[HSE06] Y5Rh2O12 (C2/m): magnetic moment per atom = 0.2 μ_B/atom
[PET-OMat-S (machine-learned potential)] FeNb₅ (P4/mmm, No. 123): formation energy from the elements = 0.0 eV/atom
[BEEF-vdW] CsMnRuO6 (P-31m): electronic DOS in a window of about ±0.4 eV centered on the Fermi energy = 0.429 states/eV per atom, spin polarization near the Fermi level = 24.20 %, largest on-site spin moment = 1.811 μ_B
[AM05] AlAgPtRu (F-43m, No. 216) (remark: doubtful: the average over energy may be far from the value at the Fermi level itself, and can even change the other way): electronic DOS in a window of about ±0.2 eV centered on the Fermi energy = 1.153 states/eV per atom
[rev-vdW-DF2] Pt₂S₂SeTe (P1, No. 1), P1 ordering, 58% unlike pairs: electronic DOS in a window of about ±0.4 eV centered on the Fermi energy = 0.272 states/eV per atom, total energy minus that of the Cm configuration in which 46% of pairs are unlike = -5.105 meV per atom
[PET-OMat-S (machine-learned potential)] Al₆Ag₂NiPt (Amm2, No. 38) (remark: without LO-TO splitting): highest-frequency Γ mode without LO–TO splitting = 360 1/cm
[r²SCAN] HfZrSn2O8 (P422): calculated smallest valence-to-conduction band gap at the same k-point = 3.678 eV
[PET-OMat-S (machine-learned potential)] Co₂Ru₂NbAl (Imm2, No. 44) (remark: without LO-TO splitting): highest-frequency Γ mode without LO–TO splitting = 357 1/cm
[HSE12] KPN₅O₂ (P2₁/c, No. 14): calculated band gap = 0.0 eV
[r²SCAN] Al₂Pd₅Np (I4/mmm, No. 139) (remark: not the ground state): magnetic moment per atom = 0.5 μ_B/atom
[HSE06] AlIn₄N₃As₂ (Cm, No. 8): average volume per atom = 18 A^3/atom
[HSE06+D3] CF5NS2 (P-1), at 3 GPa: a-axis lattice constant = 4.607 Å, lattice constant b = 6.898 Å, c-axis length = 7.358 Å, theoretical density = 2.645 g/cc, avg. NN distance rNN = 1.489 Å, minimum first-shell distance around F = 1.567 Å [experimental value: CF5NS2 (P-1): a = 4.851, b = 7.407, c = 7.946 Å (single crystal, low-temperature single-crystal X-ray diffraction, on the paper's own axes)]
[PET-OMat-S (machine-learned potential)] CoZnKH₆ (P312, No. 149), under 5 GPa: average volume per atom = 10 A^3/atom
[PBEsol] Ba2Sc2O5 (C2/m), on the lattice of Sr2Sc2O5: electron band mass = 0.75 m₀
[PBEsol] TiMgTe₂ (P6₃/mmc, No. 194), with the lattice vectors of MgZrTe₂: B0 = 51 GPa
[r²SCAN] Al₈IrCu₃ (Pm-3m, No. 221): theoretical density = 5.155 g/cc, avg. NN distance rNN = 2.499 Å, a-axis lattice constant = 5.777 Å, average distance from the Al site to its 4 nearest neighbors = 2.502 Å
[HSE06] Bi₃Ca₇O₂ (I4/mmm, No. 139), +2.4% (001) biaxial strain: calculated band gap = 0.0 eV
[r²SCAN] ordered NbSn₁.₅Ge₀.₅ (Fdd2, No. 43): theoretical density = 7.941 g/cc, avg. NN distance rNN = 2.817 Å, a-axis lattice constant = 5.665 Å, lattice constant b = 18.44 Å, c-axis length = 9.842 Å, average distance from the Ge site to its 15 nearest neighbors = 3.319 Å
[r²SCAN] InF (Fm-3m): electron band mass = 0.19 m₀
[HSE06] CdZnCsBO₃Cl₂ (R3, No. 146), under 1 GPa: average volume per atom = 24 A^3/atom
[PET-MAD-S 1.6 (machine-learned potential)] otavite (cadmium(II) carbonate) (R-3c, No. 167): average volume per atom = 11 A^3/atom [experimental value: volume = 11.39 Å³/atom (diffraction)]
[PBEsol] Sr3Sb2O8 (R-3m): electron band mass = 0.36 m₀
[rev-vdW-DF2] GaPt (R-3m, No. 166): electronic DOS in a window of about ±0.2 eV centered on the Fermi energy = 0.348 states/eV per atom, average Fermi velocity = 8.648 10⁵ m/s
[PBEsol] CaRb₂Se₂O₈ (R-3m, No. 166), with the lattice vectors of Rb₂PbSe₂O₈: calculated smallest valence-to-conduction band gap at the same k-point = 3.560 eV